Compound	Symmetry	Case	Theory	Remark	Result	experiment
BaAl2Po4	P4/nbm	-	r2SCAN+rVV10	-	density 6.50 g/cm³; energy above competing phases -57 meV/atom; cohesive energy 3.57 eV/atom	-
Fe2MnSn	Cmcm	-	DFT-PBE	-	largest atomic moment 2.74 μB; magnetisation 1.46 T; size of the spin polarisation at Fermi level 9 %; lead of parallel spins over the best other order 47 meV per magnetic atom	Fe2MnSn (P63/mmc): saturation moment per atom = 1.468 μB (polycrystal, 10 K)
cubic Cs2AgInCl6	-	-	DFT-PBE	-	density 3.84 g/cm³; energy above competing phases -4 meV/atom; cohesive energy 2.91 eV/atom	-
orthorhombic Cr2 I6 Mn1	Pnnm	-	r2SCAN+U+rVV10	the magnetic order is undecided	magnetic moment 0.33 μB/atom	-
Zr8Mo4O15(O2)(PO4)8	P1	-	DFT-HSE06	-	formation energy -2.71 eV/atom	-
monoclinic Fe1 Li2 O3	C2/m	-	r2SCAN+U	-	volume 8.3 Å³/atom	-
MnO	P63/mmc	-	r2SCAN+U	-	volume 12.7 Å³/atom	MnO (Fm-3m): volume = 10.97 Å³/atom (diffraction)
rhombohedral B1 Br1 Eu2 N2	R-3m	-	DFT-r2SCAN	-	density 5.64 g/cm³; energy above competing phases -41 meV/atom; cohesive energy 5.17 eV/atom	-
LiRhSe2	P-3m1	-	optB86b-vdW	-	magnetic moment 0.00 μB/atom	-
MnPtO3	R-3	-	DFT-r2SCAN	-	formation energy -1.17 eV/atom	-
monoclinic Cr4 O1 S5	C2	-	DFT-r2SCAN	-	volume 15.6 Å³/atom	-
triclinic Ba2 Mn1 O3	P-1	double counting: following, kelvin: 600	PBEsol+DMFT at 600 K, paramagnetic	-	paramagnet's gap by DMFT 3.7 eV; paramagnet's largest lasting local moment along one axis by DMFT 4.7 μB; largest instantaneous local moment along one axis by DMFT 4.77 μB	-
hexagonal As3 Cd3 Cs2 K1	P6$_3$/mcm	-	DFT-HSE06	-	theoretical least direct gap 0.53 eV	-
Cs3Cr2H3F6	Cm	-	r2SCAN+rVV10	-	density 4.14 g/cm³; energy above competing phases 53 meV/atom; cohesive energy 3.80 eV/atom	-
GdC2	Cmcm	-	DFT-r2SCAN	-	volume 12.6 Å³/atom	-
rhombohedral Cd2 Lu1 Nb1 O6	R3	-	DFT-HSE06	-	theoretical band gap 4.06 eV	-
MnB2O4	P21	-	r2SCAN+U	-	magnetic moment 0.00 μB/atom	-
MgPdP	Pnma	-	DFT-r2SCAN	-	theoretical band gap 0.00 eV	-
CrVSiN4	Imma	-	DFT-r2SCAN	-	density 4.81 g/cm³; energy above competing phases 144 meV/atom; cohesive energy 5.49 eV/atom; states at Fermi level 0.29 per eV per atom	-
tetragonal Ni1 S1	P4$_2$/m	-	DFT-r2SCAN	-	theoretical band gap 0.00 eV	Ni1 S1 (hexagonal NiAs-type, low-temperature phase, P63/mmc): band gap = 0.15 eV (single crystal, optical reflectivity)
tetragonal Co1 Si1 Sr1	P4/nmm	-	DFT-r2SCAN	-	density 4.23 g/cm³; energy above competing phases -16 meV/atom; cohesive energy 4.15 eV/atom; states at Fermi level 0.48 per eV per atom	-
orthorhombic Ga2 Sr1 Te4	Cccm	-	r2SCAN+rVV10	-	volume 32.8 Å³/atom	volume = 32.54 Å³/atom (diffraction)
As2O3	Fdd2	gap: HSE06, wavelength: 589, thickness: 500	an independent-particle absorption spectrum (r2SCAN+D4, shifted to HSE06's gap)	-	theoretical height of the onset of absorption above the band gap 0.28 eV; spread of the onset of absorption between polarisations 0.15 eV; absorption coefficient at 589 nm 0.00 per μm; limiting solar efficiency of a film 500 nm thick 0.0 %; refractive index at 589 nm 1.86; birefringence at 589 nm 0.117	As2O3 (claudetite): refractive index = 1.92 (at 589 nm, anisotropic crystal); As2O3 (claudetite, P21/c): size of the birefringence = 0.14 (greatest minus least index)
monoclinic O6 Pd1 Si2	C2/m	-	r2SCAN+rVV10	-	bulk modulus 55 GPa	-
Li2Al2SeSCl4	P2	-	r2SCAN+rVV10	-	density 2.25 g/cm³; cohesive energy 3.88 eV/atom	-
rhombohedral F6 Mn1 Re1	R-3	-	r2SCAN+U	-	volume 14.1 Å³/atom	-
SmZn2	Imma	-	DFT-PBE	4f moments left out	magnetic moment 0.00 μB/atom	-
monoclinic Al2 Bi3 Br7 I2 Te3	Cm	-	r2SCAN+D4	-	formation energy -0.81 eV/atom	-
hexagonal Gd3 Ni1 Rh2 Sn3	P-62m	-	DFT-r2SCAN	-	shear modulus 45 GPa; Young's modulus 119 GPa	-
La4MgO4Te3	R-3m	-	DFT-r2SCAN	-	theoretical band gap 1.53 eV	-
Li2ZnGe3	P3m1	-	DFT-r2SCAN	-	volume 17.0 Å³/atom	-
BaMoO3(SeO3)	P3m1	-	r2SCAN+U	-	formation energy -2.03 eV/atom	-